* Sc3Ag3MnSe8 [#166]: r²SCAN V/N 23 Å3/atom
* plutonium arsenide [#225]: MACE-MPA-0 (machine-learned potential) V/N 25 Å3/atom
* MgNbCo4Ga2 [#123]: GGA-PBEsol V/N 12 Å3/atom
* Hg2BeSTe2 [#119]: PET-MAD-S 1.6 (machine-learned potential) V/N 28 Å3/atom
* rubidium hexafluoroiridate(V) [#166]: r²SCAN V/N 16 Å3/atom
* CoNiPt2 [#25]: PET-OMat-S (machine-learned potential) V/N 13 Å3/atom
* Ag2HgGeSeTe3 [#40]: GGA-PBEsol V/N 30 Å3/atom
* L10 FeNi [#123], under uniaxial strain of -1.2% in the [001] direction: GGA-PBEsol V/N 11 Å3/atom [experimental value: unstrained FeNi (P4/mmm): volume = 11.49 Å³/atom (diffraction)]